* SnGe2Sb6S3Te9 in Cm: rVV10 volume 31 Å³/atom
* WC-type NbN in P-6m2: PET-MAD-S 1.6 (machine-learned potential) volume 11 Å³/atom [measured: volume 10.44 Å³/atom (diffraction)]
* Ge3Si7 in Cm, substitutional C impurity at the Ge site (site 2 of 2), 1 out of 9: SevenNet-l3i5 (machine-learned potential) ΔE_sub 1.1 eV
* orthorhombic YCrO3(1 0 0) surface, 11.0 Å thick layer: DFT (PBEsol) (remark: not the ground state) surface energy per unit area 1.6 J m-2
* NbWCN in Pmm2: DFT (PBE) density of states within about 0.4 eV of the Fermi energy 0.123 states/eV per atom
* fcc Ir(1 1 0) surface, 4.1 Å thick layer: DFT-LDA density of states within about 0.2 eV of the Fermi energy 1.655 states/eV per atom
* shandite-type Co3InSnS2, neutral S-on-Sn antisite, 28-atom cell, chemical potentials of the pure elements: PET-OMat-S (machine-learned potential) formation energy 1.4 eV
* TiCu6Ni in Pmm2: r2SCAN meta-GGA unit-cell parameter a 4.191 Å, unit-cell parameter b 5.205 Å, c lattice constant 4.378 Å, D_calc 8.482 g cm⁻³, ⟨d_NN⟩ 2.499 Å, average bond length from Ni to its 12 closest atoms 2.546 Å